DFT results

Calculations on SiGe (Imm2, orthorhombic) (-1.5% biaxial strain in the (100) plane) with PBEsol yield a V/N of 21.0 Å3/atom.
Calculations on a nanosheet of Hf₄S₅Se₃ with HSE06 yield a calculated smallest direct gap of 1.604 eV.
With PBEsol, we obtain for Nb₂AsP (Imm2, orthorhombic) (+2% biaxial strain in the (100) plane) a DOS near EF (about ±0.2 eV) of 0.190 states/eV per atom, a total energy per atom referenced to zero strain of 11.60 meV/atom and an average in-plane normal stress (+ tensile, − compressive) of 5.785 GPa.
With GW (G0W0@LDA), we obtain for SiSn (F-43m, cubic) a calculated band gap of 0.93 eV.
With PBEsol, we obtain for berlinite (AlPO4) (P3221) (-4.5% uniaxial strain along [11-20], other dimensions held) a total energy per atom referenced to zero strain of 5.784 meV/atom and a σ (uniaxial, tension positive) of -2.669 GPa.
With PBEsol, we obtain for Ba₂CeCrS₆ (P4/mmm, tetragonal) (remark: doubtful) a DOS near EF (about ±0.2 eV) of 0.691 states/eV per atom.
With LDA, we obtain for CdS (I-4m2) (on the lattice of MnS) a directional harmonic mean hole mass ⟨1/mh*⟩⁻¹ of 0.287 m0 and a frequency of the highest optical mode at Γ in the computed cell of 471.5 1/cm. Experimentally, unstrained CdS (P63mc) has a hole mass of 0.8 m_e (300 K).
Calculations on CoRh₂O₄ (Fd-3m, cubic) with PBE yield a max. atomic spin moment ms of 2.253 Bohr magnetons. In experiments on it, the ordered moment is 3.11 μB (cubic spinel, for Co, 4 K, neutron powder diffraction).
With PBEsol, we obtain for Li2PNbS6 (R3) a directional harmonic mean hole mass ⟨1/mh*⟩⁻¹ of 1.296 m0.
Calculations on ScCu₂InO₄ (P-3m1, trigonal) with PBE yield a lowest zone-center optical phonon frequency (negative if imaginary) of 43.68 1/cm.
Calculations on Ge3TiO8 (P-43m) with MACE-MPA-0 (machine-learned potential) yield a V/N of 9.3 Å3/atom.
Calculations on Fe₆Co₅Ni (Cmmm, orthorhombic) (-0.5% biaxial strain in the (001) plane) with r2SCAN yield a V/N of 11.4 Å3/atom.